DFT results

## CoFe4Ni15 (P4/mmm, No. 123), at a pressure of 6 GPa
r²SCAN results
volume change: -2.680 %

## C30H20 (P-1, No. 2), at a pressure of 1 GPa
rVV10 results
volume per atom: 9.0 Å³ per atom

## InMnNi6 (P4/mmm, No. 123)
rSCAN results
remark: doubtful: it includes the strain energy of another functional's geometry
ΔEf: -0.12 eV per atom

## tetragonal perovskite strontium stannate, at a pressure of 3 GPa
PBEsol results
remark: doubtful
harmonic mean of the directional hole effective masses: 1.939 mₑ

## AgMnF3 (Pm-3m), on the lattice of AgZnF3
LDA results
magnetic moment per atom: 0.95 μB/atom

## lead manganese tungstate (P21/c, No. 14)
TM results
remark: not the ground state; doubtful: it includes the strain energy of another functional's geometry
ΔEf: -1.72 eV per atom

## FePtSi (P63/mmc)
PBEsol results
ρ: 11.91 g/cm³
mean nearest-neighbour (NN) spacing: 2.466 angstrom
a-axis lattice constant: 4.154 angstrom
cell parameter along the c axis: 5.206 angstrom
mean distance d_avg of the 11 nearest atoms from the Pt site: 2.615 angstrom

## MgO5Zn4 (Immm, No. 71), +2% biaxial (001) strain at constant perpendicular cell length
HSE06 results
computed direct gap Eg,dir: 2.835 eV
expt.: Zn0.8Mg0.2O (alloy, Fm-3m): smallest direct gap 4.73 eV (film, abstract says band gap)